Calculated properties

PBEsol+DMFT at 600 K with a fixed double counting, paramagnetic predicts that the sodium zirconium titanium sulfide Na₁₁Zr₈Ti₂S₂₄ (C2/m) (double counting: fixed, kelvin: 600) has a charge gap of the paramagnetic DMFT solution of 0.0 eV, a DMFT quasiparticle mass enhancement m*/mb of 1.7, a Sommerfeld coefficient γ per formula unit from DMFT of 114.8 mJ/(mol K²), a largest long-time local moment (z component, paramagnetic DMFT) of 1.0 Bohr magnetons and a largest single-axis instantaneous local moment from dynamical mean-field theory of 1.61 Bohr magnetons.

r2SCAN+rVV10 gives Mn₂CdOSe₂ (I4̄m2) an E_form of -1.12 eV per atom.

HSEsol gives the barium gold sulfide BaAu₂S₂ (I4/mmm) a calculated E_gap of 0.70 eV. Experiment gives BaAu2S2 (I41/amd) a band gap of 2.49 eV.

r2SCAN predicts that Y3Tl2 (P4/mbm) has a magnetization M of 0.00 μ_B/atom.

r2SCAN predicts that the sodium cobalt sulfide NaCoS₂ (P1̄) has a ρ of 2.96 g/cm³, a decomposition energy (negative if stable) of 158 meV per atom and a cohesive energy of the solid of 3.61 eV per atom.

PBE force theorem, Monte Carlo gives the cesium manganese palladium chloride Cs₂MnPdCl₆ (P4/mmm) (transition: Néel) a Néel temperature T_N from force-theorem exchange parameters of 417 K.

HSE06 predicts that Li3Mg5PbSb3 (R3m) has a calculated E_gap of 0.69 eV.

r2SCAN gives the gadolinium niobium nitride GdNbN₂ (R3̄m) a ρ of 9.22 g/cm³, a decomposition energy (negative if stable) of 70 meV per atom, a cohesive energy of the solid of 6.50 eV per atom and an electronic density of states at the Fermi level N(EF) of 0.36 per eV per atom.

HSEsol predicts that the rubidium bismuth hafnium oxide RbBiHf₂O₆ (Cm) has a magnetization M of 0.00 μ_B/atom.

PBE predicts that the yttrium copper oxide YCu₂O₄ (C2/c) has a maximum local magnetic moment of 0.40 Bohr magnetons, a μ0M of 0.00 T, an absolute spin polarisation at the Fermi level of 0.0 % and an E(lowest non-FM order) − E(FM) of -1 meV per magnetic atom.

HSE06 gives CaB₂O₄ (calcium metaborate) (P2₁/c) a mean atomic volume of 9.0 Å³/atom. When CaB2O4 (Pccn) is measured, the volume is 10.35 Å³/atom (diffraction).

r2SCAN predicts that the sodium tantalum tungsten hydride Na₂Ta₄W₅H₁₁ (P2/m) has a mean atomic volume of 10.6 Å³/atom.

PBE predicts that the nickel palladium oxide NiPdO₂ (R3̄m) has a mean atomic volume of 11.0 Å³/atom.

r2SCAN+rVV10 predicts that 1H-CaAlSi (P-6m2) has an E_form of -0.45 eV per atom.

PBE gives intermetallic Nb₅VSn₂ (P4̄m2) a magnetization M of 0.14 μ_B/atom.

BEEF-vdW against the same mixture gives KNa5Bi2 (P4/mmm) (compare: mixture) (remark: relaxed again to a volume 8% larger than its try's) an E(compound) − E(competing-phase mixture) in BEEF-vdW of 10 meV per atom.